crystal, symmetry, case, theory, result, lab value
CaMg2Sb2, #164, at 2 GPa, GGA-PBEsol, elastic stiffness constant C33 78.17 GPa; elastic stiffness constant C44 34.07 GPa; Voigt-Reuss-Hill Poisson ratio ν_VRH 0.253; longitudinal sound speed in the polycrystalline material 4.684 km s⁻¹; vt (polycrystal) 2.692 km s⁻¹; Debye characteristic temperature from elastic data 297.9 K, "CaMg2Sb2 (P-3m1) at ambient pressure: longitudinal speed of sound = 4.33 km/s (polycrystal), transverse speed of sound = 2.716 km/s (polycrystal)"
copper(I) tetrabromoaluminate (CuAlBr4), #82, -, r²SCAN, elastic stiffness constant C33 23.32 GPa; elastic stiffness constant C44 12.56 GPa; Voigt-Reuss-Hill Poisson ratio ν_VRH 0.213; longitudinal sound speed in the polycrystalline material 2.322 km s⁻¹; vt (polycrystal) 1.401 km s⁻¹; Debye characteristic temperature from elastic data 149.1 K, -
Ta8Pd, I4/mmm, -, GGA-PBEsol, elastic stiffness constant C33 290.5 GPa; elastic stiffness constant C44 83.48 GPa; Voigt-Reuss-Hill Poisson ratio ν_VRH 0.339; longitudinal sound speed in the polycrystalline material 4.352 km s⁻¹; vt (polycrystal) 2.149 km s⁻¹; Debye characteristic temperature from elastic data 277.7 K, -
SrFeIrP2, #119, -, HSE, elastic stiffness constant C33 118.0 GPa; elastic stiffness constant C44 35.98 GPa; Voigt-Reuss-Hill Poisson ratio ν_VRH 0.258; longitudinal sound speed in the polycrystalline material 4.933 km s⁻¹; vt (polycrystal) 2.819 km s⁻¹; Debye characteristic temperature from elastic data 359.7 K, -
Cd4HgTe5, #160, -, GGA-PBEsol, elastic stiffness constant C33 67.73 GPa; elastic stiffness constant C44 12.22 GPa; Voigt-Reuss-Hill Poisson ratio ν_VRH 0.347; longitudinal sound speed in the polycrystalline material 3.106 km s⁻¹; vt (polycrystal) 1.503 km s⁻¹; Debye characteristic temperature from elastic data 154.9 K, -
Ca2IrCdC, P4/mmm, -, HSE, elastic stiffness constant C33 397.4 GPa; elastic stiffness constant C44 33.98 GPa; Voigt-Reuss-Hill Poisson ratio ν_VRH 0.252; longitudinal sound speed in the polycrystalline material 4.682 km s⁻¹; vt (polycrystal) 2.695 km s⁻¹; Debye characteristic temperature from elastic data 324.6 K, -
In3BPSb3, #160, -, GGA-PBEsol, elastic stiffness constant C33 118.3 GPa; elastic stiffness constant C44 24.01 GPa; Voigt-Reuss-Hill Poisson ratio ν_VRH 0.300; empirically estimated Vickers hardness 3.768 GPa; longitudinal sound speed in the polycrystalline material 3.952 km s⁻¹; vt (polycrystal) 2.112 km s⁻¹, -
Sc2As, #129, -, HSE, elastic stiffness constant C33 223.2 GPa; elastic stiffness constant C44 61.08 GPa; Voigt-Reuss-Hill Poisson ratio ν_VRH 0.213; longitudinal sound speed in the polycrystalline material 6.190 km s⁻¹; vt (polycrystal) 3.736 km s⁻¹; Debye characteristic temperature from elastic data 454.8 K, -
MgZn5Se4Te2, #157, -, GGA-PBEsol, elastic stiffness constant C33 104.2 GPa; elastic stiffness constant C44 19.28 GPa; Voigt-Reuss-Hill Poisson ratio ν_VRH 0.318; longitudinal sound speed in the polycrystalline material 4.116 km s⁻¹; vt (polycrystal) 2.128 km s⁻¹; Debye characteristic temperature from elastic data 243.2 K, -
SrPdP, #109, -, SG4, elastic stiffness constant C33 166.6 GPa; elastic stiffness constant C44 40.63 GPa; Voigt-Reuss-Hill Poisson ratio ν_VRH 0.306; longitudinal sound speed in the polycrystalline material 4.815 km s⁻¹; vt (polycrystal) 2.546 km s⁻¹; Debye characteristic temperature from elastic data 307.0 K, -
Sr3In2O5Se, #123, -, HSE12s, elastic stiffness constant C33 105.1 GPa; elastic stiffness constant C44 19.41 GPa; Voigt-Reuss-Hill Poisson ratio ν_VRH 0.346; longitudinal sound speed in the polycrystalline material 4.820 km s⁻¹; vt (polycrystal) 2.341 km s⁻¹; Debye characteristic temperature from elastic data 303.5 K, -
KRhSe2, #160, -, HSE12, elastic stiffness constant C33 85.03 GPa; elastic stiffness constant C44 25.82 GPa; Voigt-Reuss-Hill Poisson ratio ν_VRH 0.271; longitudinal sound speed in the polycrystalline material 4.349 km s⁻¹; vt (polycrystal) 2.437 km s⁻¹; Debye characteristic temperature from elastic data 284.8 K, -
Ge4SnC3, P3m1, -, GFN1-xTB (tight binding), elastic stiffness constant C33 244.5 GPa; elastic stiffness constant C44 32.71 GPa; Voigt-Reuss-Hill Poisson ratio ν_VRH 0.318; longitudinal sound speed in the polycrystalline material 5.383 km s⁻¹; vt (polycrystal) 2.779 km s⁻¹; Debye characteristic temperature from elastic data 367.7 K, -
TiSTe, R-3m, -, rVV10, elastic stiffness constant C33 42.00 GPa; elastic stiffness constant C44 8.52 GPa; Voigt-Reuss-Hill Poisson ratio ν_VRH 0.276, -
MgPd3Pt2, P-3m1, -, GAM, elastic stiffness constant C33 277.4 GPa; elastic stiffness constant C44 34.96 GPa; Voigt-Reuss-Hill Poisson ratio ν_VRH 0.386; longitudinal sound speed in the polycrystalline material 3.723 km s⁻¹; vt (polycrystal) 1.602 km s⁻¹; Debye characteristic temperature from elastic data 213.0 K, -
YAgS2, #113, -, GGA-PBEsol, elastic stiffness constant C33 95.21 GPa; elastic stiffness constant C44 32.37 GPa; Voigt-Reuss-Hill Poisson ratio ν_VRH 0.299; longitudinal sound speed in the polycrystalline material 4.716 km s⁻¹; vt (polycrystal) 2.526 km s⁻¹; Debye characteristic temperature from elastic data 304.4 K, -
TaWN, #157, -, GGA-PBEsol, elastic stiffness constant C33 455.3 GPa; elastic stiffness constant C44 182.0 GPa; Voigt-Reuss-Hill Poisson ratio ν_VRH 0.305; longitudinal sound speed in the polycrystalline material 5.590 km s⁻¹; vt (polycrystal) 2.958 km s⁻¹; Debye characteristic temperature from elastic data 423.0 K, -
Zr2N2O, #139, -, GGA-PBEsol, elastic stiffness constant C33 273.3 GPa; elastic stiffness constant C44 17.61 GPa; Voigt-Reuss-Hill Poisson ratio ν_VRH 0.385; longitudinal sound speed in the polycrystalline material 6.967 km s⁻¹; vt (polycrystal) 3.010 km s⁻¹; Debye characteristic temperature from elastic data 389.9 K, -
HfTi2InC, P4/mmm, -, HSE, elastic stiffness constant C33 343.0 GPa; elastic stiffness constant C44 81.34 GPa; Voigt-Reuss-Hill Poisson ratio ν_VRH 0.242; longitudinal sound speed in the polycrystalline material 5.950 km s⁻¹; vt (polycrystal) 3.473 km s⁻¹; Debye characteristic temperature from elastic data 454.3 K, -
ZrTiCo2Cu2In2, #115, -, GGA-PBEsol, elastic stiffness constant C33 197.5 GPa; elastic stiffness constant C44 67.10 GPa; Voigt-Reuss-Hill Poisson ratio ν_VRH 0.351; longitudinal sound speed in the polycrystalline material 5.067 km s⁻¹; vt (polycrystal) 2.429 km s⁻¹; Debye characteristic temperature from elastic data 331.9 K, -
Ti3AsN2, #194, -, GGA-PBEsol, elastic stiffness constant C33 352.0 GPa; elastic stiffness constant C44 151.9 GPa; Voigt-Reuss-Hill Poisson ratio ν_VRH 0.267; longitudinal sound speed in the polycrystalline material 7.940 km s⁻¹; vt (polycrystal) 4.474 km s⁻¹; Debye characteristic temperature from elastic data 658.4 K, -
Ta2Zr2CN, #156, -, GGA-PBEsol, "elastic stiffness constant C33 365.7 GPa; elastic stiffness constant C44 41.87 GPa; Drude ħω_p (rms average over x, y and z) 2.846 eV; in-plane Drude plasma frequency 2.998 eV; free-carrier plasma energy in the c direction 2.516 eV; mean ρ0 × λ over crystal directions 17.12 10⁻¹⁶ Ω m²", -
Ta2Te3Se, #164, -, rVV10, elastic stiffness constant C33 42.62 GPa; elastic stiffness constant C44 12.78 GPa; maximum phonon frequency at Γ (simulation cell) 215.6 cm⁻¹; energy relative to the composition-weighted average of TaSe2 and TaTe2 in their P-3m1 forms 6.708 meV/atom; Voigt-Reuss-Hill Poisson ratio ν_VRH 0.243, -
Hf2Al, #189, -, GGA-PBEsol, elastic stiffness constant C33 204.7 GPa; elastic stiffness constant C44 85.97 GPa; Voigt-Reuss-Hill Poisson ratio ν_VRH 0.243; longitudinal sound speed in the polycrystalline material 4.379 km s⁻¹; vt (polycrystal) 2.551 km s⁻¹; Debye characteristic temperature from elastic data 311.4 K, -
Ni2PdSn, #194, -, GGA-PBEsol, elastic stiffness constant C33 292.4 GPa; elastic stiffness constant C44 30.92 GPa; Voigt-Reuss-Hill Poisson ratio ν_VRH 0.399; longitudinal sound speed in the polycrystalline material 4.662 km s⁻¹; vt (polycrystal) 1.909 km s⁻¹; Debye characteristic temperature from elastic data 265.8 K, -
Sc3Pb, P63/mmc, -, r²SCAN, elastic stiffness constant C33 111.9 GPa; elastic stiffness constant C44 44.75 GPa; Voigt-Reuss-Hill Poisson ratio ν_VRH 0.295; longitudinal sound speed in the polycrystalline material 4.253 km s⁻¹; vt (polycrystal) 2.295 km s⁻¹; Debye characteristic temperature from elastic data 266.1 K, -
Mg3Y2Sc, #123, -, r²SCAN, elastic stiffness constant C33 62.97 GPa; elastic stiffness constant C44 49.33 GPa; Voigt-Reuss-Hill Poisson ratio ν_VRH 0.247, -
SrRh2GeP, #107, -, GGA-PBEsol, "elastic stiffness constant C33 78.51 GPa; elastic stiffness constant C44 69.78 GPa; Drude ħω_p (rms average over x, y and z) 3.779 eV; in-plane Drude plasma frequency 3.393 eV; free-carrier plasma energy in the c direction 4.452 eV; mean ρ0 × λ over crystal directions 16.98 10⁻¹⁶ Ω m²", -
Al4N3P, P3m1, -, HSE, elastic stiffness constant C33 308.2 GPa; elastic stiffness constant C44 74.17 GPa; Voigt-Reuss-Hill Poisson ratio ν_VRH 0.266; empirically estimated Vickers hardness 13.42 GPa; longitudinal sound speed in the polycrystalline material 9.607 km s⁻¹; vt (polycrystal) 5.424 km s⁻¹, -
Mg3Ir2RuIn3, #189, -, GGA-PBEsol, elastic stiffness constant C33 142.2 GPa; elastic stiffness constant C44 25.42 GPa; Voigt-Reuss-Hill Poisson ratio ν_VRH 0.364; longitudinal sound speed in the polycrystalline material 4.170 km s⁻¹; vt (polycrystal) 1.928 km s⁻¹; Debye characteristic temperature from elastic data 250.2 K, -
Nb4S3Se5, P3m1, -, HSE06+D3(BJ), elastic stiffness constant C33 74.03 GPa; elastic stiffness constant C44 7.02 GPa; Voigt-Reuss-Hill Poisson ratio ν_VRH 0.307, -
Ag2GaAlO4, P-6m2, -, GGA-PBEsol, elastic stiffness constant C33 467.4 GPa; elastic stiffness constant C44 18.08 GPa; Voigt-Reuss-Hill Poisson ratio ν_VRH 0.346, -